First-principles data

Crystal  Space group  System  Method  Volume per atom [A^3/atom]  experiment
orthorhombic Ti$_{3}$Nb  No. 44  -  GGA-PBE  17.5  -
orthorhombic ZrO$_{2}$  No. 29  at 8 gigapascals  PET-OMAD-S (machine-learned potential)  10.8  ZrO2 (Pca21) at ambient pressure: volume 11.28 Å³/atom (diffraction)